Computed values

LuSi2TaO8 in I-4m2, No. 119 was studied in r²SCAN, where its formation energy equals -3.23 eV per atom.

AlBAs2 in P-4m2, No. 115 was studied in r²SCAN (remark: doubtful: two programs disagree under PBEsol), where its lattice thermal conductivity along the c axis at 300 K equals 36.36 W/(m K).

NbV3Pd8 in C2/m was studied in HSE06, where its volume equals 14.4 Å³ per atom.

VSe2 in Pbca (on the lattice of HfSe2) was studied in PBEsol, where its lowest optical phonon at the zone centre (negative if imaginary) equals -78.61 cm⁻¹.

Al6ZnY2 in C2/m, No. 12 was studied in HSE06, where its formation energy equals -0.43 eV per atom.

Within PBEsol, Na2YBiO4 in P2/m (at 5 GPa) (remark: doubtful: two programs disagree under PBEsol) is found to have a static dielectric constant of 27.6.

Within PET-OMat-S (machine-learned potential), AuIrY2C in P4/mmm, No. 123 is found to have a formation energy of -0.75 eV per atom.

LaHf2Zn3In6 in C2/m was studied in PET-MAD-S 1.6 (machine-learned potential), where its formation energy equals -0.28 eV per atom.

chalcopyrite MgGeAs2 (1.5 GPa) was studied in PBEsol (remark: without LO-TO splitting), where its highest zone-center phonon frequency equals 298 cm⁻¹.

Experimentally, AlPt (P213) has a density of 12.8 g/cm³ (X-ray). AlPt in P4/nmm, No. 129 was studied in r²SCAN, where its lattice constant a equals 4.022 Å, its lattice constant c equals 3.654 Å, its density equals 12.47 g/cm³ and its mean distance to the nearest neighbour equals 2.528 Å.

Within HSE06, TiNb2SiC4 in P3m1, No. 156 (+2.4% [11-20] uniaxial strain) is found to have a volume of 12.8 Å³ per atom.

Within PBEsol, ScRbO2 in R-3m, No. 166 (remark: without LO-TO splitting) is found to have a highest zone-center phonon frequency of 512 cm⁻¹.

Within optPBE-vdW, Sn3Ge3SeSTe4 in Cm, No. 8 is found to have a hole mass (harmonic mean over directions) of 0.207 m_e.

Sr2OBrI in C2/m, No. 12 was studied in r²SCAN, where its static dielectric constant equals 6.5.

Within r2SCAN+rVV10, Sr2MnI6 in P-31m (remark: without LO-TO splitting) is found to have a highest zone-center phonon frequency of 152 cm⁻¹.

Sr2ScSbO6 in I4/m (+1.6% biaxial strain in the (110) plane) was studied in r2SCAN+rVV10, where its calculated smallest direct gap equals 4.359 eV.

Within r²SCAN, Al2Hg2ScBa in P-3m1, No. 164 is found to have a formation energy of -0.46 eV per atom.

Within PBEsol, Be2Si2P3Sb in C2, No. 5 (remark: doubtful) is found to have a static dielectric constant of 12.3.

Within r²SCAN, GaAlNa2S3Te in P1, No. 1 is found to have a mean electronic relative permittivity of 4.481 and a long-wavelength refractive index (mean over directions) of 2.117.

Measurements on GaCuSe2 (I-42d) find a volume of 21.76 Å³/atom (293 K, diffraction). chalcopyrite GaCuSe2 in I-42d, No. 122 was studied in PBE0, where its volume equals 22.1 Å³ per atom.

Within r²SCAN, AlPt2Ti3 in P4/mmm, No. 123 is found to have a lowest optical phonon at the zone centre (negative if imaginary) of 67.24 cm⁻¹.

VNbHfN3 in P312, No. 149 was studied in optB86b-vdW, where its formation energy equals -1.28 eV per atom.

In2NaCsO2 in Cm, No. 8 was studied in r²SCAN, where its mean distance from the Na site to its 3 nearest neighbours equals 2.675 Å.

Cu2Ca2SiGe in P-6m2, No. 187 was studied in PET-OMAD-S (machine-learned potential) (remark: without LO-TO splitting), where its highest zone-center phonon frequency equals 311 cm⁻¹.